ScF3 (scandium fluoride) (Fm-3m)
functional: PET-OMAD-S (machine-learned potential)
remark: without LO-TO splitting
highest zone-center phonon frequency: 451 cm⁻¹
experiment: ScF3 (Pm-3m): highest zone-centre phonon 520 cm⁻¹ (powder, infrared absorption band)

ZnMgPI, 2D form, uniaxial strain εyy = +1%, y in-plane and ⊥ shortest lattice vector
functional: LDA
remark: doubtful
electron affinity: 2.49 eV

ordered BiIn0.5Ga0.5O3 (R3)
functional: PBEsol
hole mass (harmonic mean over directions): 1.289 m_e

GeSn5 (P3m1)
functional: PBEsol
remark: doubtful
density of states within about 0.2 eV of the Fermi level: 0.089 states/eV per atom

ordered Ta0.5Nb0.5W (C2/m), C2/m-type order, 67% pairs of dissimilar atoms
functional: PBEsol
density of states within about 0.4 eV of the Fermi level: 0.662 states/eV per atom
energy relative to the P2/m order: -3.408 meV/atom

ZrCl3 (zirconium trichloride) (P6_3/mcm), -3.6% biaxial strain parallel to (10-10)
functional: rev-vdW-DF2
remark: doubtful: the average over energy may be far from the value at the Fermi level itself, and can even change the other way
density of states within about 0.2 eV of the Fermi level: 0.355 states/eV per atom

YScAlInN4 (Cm), +2.4% uniaxial strain along [001]
functional: PBE
volume: 12.5 Å³ per atom

MoAsI (P-6m2)
functional: rev-vdW-DF2
lattice constant a: 3.411 Å
lattice constant c: 12.88 Å
density: 7.618 g/cm³
mean distance to the nearest neighbour: 2.682 Å

CePbGa2O6 (R32), -2.25% uniaxial strain along [0001], other dimensions held
functional: PBE
remark: doubtful: the differences between the cells may be largely numerical noise or rounding
hole mass (harmonic mean over directions): 1.884 m_e

ZnSiCl6 (P-3)
functional: r²SCAN
formation energy: -1.13 eV per atom

Ni4PtCoFe4 (Pm), +3% biaxial strain parallel to (001)
functional: PBE
computed band gap: 0.00 eV

Zr2PbSrO6 (Pmm2)
functional: MACE-MPA-0 (machine-learned potential)
volume: 15.1 Å³ per atom

Ni3CoTiSi10 (R3m)
functional: PET-OMat-S (machine-learned potential)
lowest optical phonon at the zone centre (negative if imaginary): 65.66 cm⁻¹

Cu2SnMoS6 (R3)
functional: RPBE
density of states within about 0.2 eV of the Fermi level: 0.332 states/eV per atom

ordered Ge0.0625Si0.9375 (Amm2), +1.5% biaxial strain parallel to (010)
functional: PBE
computed smallest direct gap: 0.533 eV

Li3PSeS3 (Cm)
functional: HSE06
computed band gap: 3.57 eV

cubic perovskite yttrium orthoaluminate
functional: MS2
remark: doubtful: it includes the strain energy of another functional's geometry
formation energy: -3.31 eV per atom
experiment: YAlO3 (perovskite, Pnma): formation enthalpy -1813.4 kJ/mol (298 K)

Ga2Al3N3Sb2 (R3m)
functional: SevenNet-l3i5 (machine-learned potential)
formation energy: -0.36 eV per atom

Ni3Pt3GeSi2 (I-4m2), +0.75% biaxial strain parallel to (001)
functional: PBEsol
density of states within about 0.2 eV of the Fermi level: 0.345 states/eV per atom
energy relative to the unstrained cell: 1.343 meV/atom
mean in-plane stress, positive in tension: 1.762 GPa

ordered ZnSe0.2Te0.8 (Imm2)
functional: PET-OMat-S (machine-learned potential)
volume: 28.3 Å³ per atom

VTa3O10 (Pm), in the Ta3NbO10 lattice
functional: LDA
computed smallest direct gap: 2.076 eV

ordered Ge0.2Si0.8C (P3m1), in the SnSi4C5 lattice
functional: GFN1-xTB (tight binding)
elastic constant C33: 410.8 GPa
elastic constant C44: 109.5 GPa

Sb2S3 (antimony trisulfide) (R-3m)
functional: GW (G0W0 from PBE)
computed band gap: 0.40 eV
experiment: Sb2S3 (Pnma): band gap 1.63 eV (300 K, direct)

MgCd3S2Se2 (Amm2)
functional: PBEsol
hole mass (harmonic mean over directions): 0.279 m_e